First-principles data

- SnTe2 in P63mc, -3% biaxial strain in the (0001) plane: r2SCAN+rVV10 volume 31.7 Å3/atom
- trigonal Ge₃SSe₅ in P31m: rev-vdW-DF2 (remark: without LO-TO splitting) highest-frequency Γ mode without LO–TO splitting 301 1/cm
- monoclinic potassium calcium cadmium telluride K₂CaCd₂Te₄ in C2/m: hybrid DFT (HSE06) formation energy -1.08 eV atom⁻¹
- Zr6Zn7 in R-3m: DFT (LDA) (remark: doubtful: it includes the strain energy of another functional's geometry) formation energy -0.29 eV atom⁻¹
- Ba2In2O5 in Ima2, -1% uniaxial strain along [010]: DFT (r2SCAN) a 16.80 Å, cell parameter along the b axis 6.084 Å, c-axis lattice parameter 5.996 Å, crystallographic density Dx 6.334 g/cm^3, average nearest-neighbor distance 2.215 Å, distance from barium to the closest atom in its first coordination shell 2.644 Å [expt.: Ba2In2O5 (Ima2): a = 16.754, b = 6.105, c = 5.973 Å (diffraction, on the paper's own axes)]
- monoclinic chromium hafnium tantalum carbide Cr₃Hf₂Ta₃C₈ in P2/m: vdW-DF2 near-Fermi-level density of states (DOS, window half-width ≈ 0.4 eV) 0.486 states/eV per atom, spin polarization near EF 30.22 %, maximum local spin moment 1.824 μB
- monoclinic copper aluminum indium sulfide Cu₄AlInS₆ in Cm, uniaxial strain ε = -1% along [001]: DFT (LDA) near-Fermi-level density of states (DOS, window half-width ≈ 0.4 eV) 0.502 states/eV per atom
- tetragonal molybdenum iron boride in P4/mbm: r2SCAN+rVV10 magnetic moment 0.47 μB/atom
- orthorhombic indium monoantimonide in Pmna: r2SCAN+SOC (remark: doubtful: it includes the strain energy of another functional's geometry) formation energy 0.09 eV atom⁻¹ [expt.: InSb (F-43m): formation enthalpy = -30.5 kJ/mol]
- monoclinic Bi₂AgS₃F in P2₁/m: DFT-PBEsol (remark: doubtful) reciprocal of the direction-averaged inverse hole effective mass 0.491 mₑ
- orthorhombic intermetallic Fe₃Pt₂PdNi₆ in Pmm2: SevenNet-l3i5 (machine-learned potential) formation energy -0.13 eV atom⁻¹
- orthorhombic potassium barium bismuth oxide KBa₂BiO₅ in Immm, biaxial ε∥ = -1%, (010) plane: DFT (LDA) electron band mass 0.63 mₑ
- tetragonal intermetallic Y₂AuPd₃ in P4mm, uniaxial strain ε = +0.5% along [100]: PET-OMat-S (machine-learned potential) volume 19.9 Å3/atom
- cubic intermetallic Au₂Sn in Fm3̄m: PET-OMat-S (machine-learned potential) Voigt–Reuss–Hill shear modulus 7.20 GPa, VRH Young's modulus 20.88 GPa, elastic stiffness coefficient c11 77.62 GPa, elastic stiffness coefficient c12 63.98 GPa, elastic stiffness coefficient c44 7.47 GPa, isotropic Poisson ratio (VRH) 0.449
- tetragonal AuEuTeF in P4/nmm: PBEsol+U magnetic moment 1.75 μB/atom
- tetragonal iron aluminum germanide Fe₅Al₄Ge in P4/mmm: PBEsol+DMFT calculated band-gap energy 0.00 eV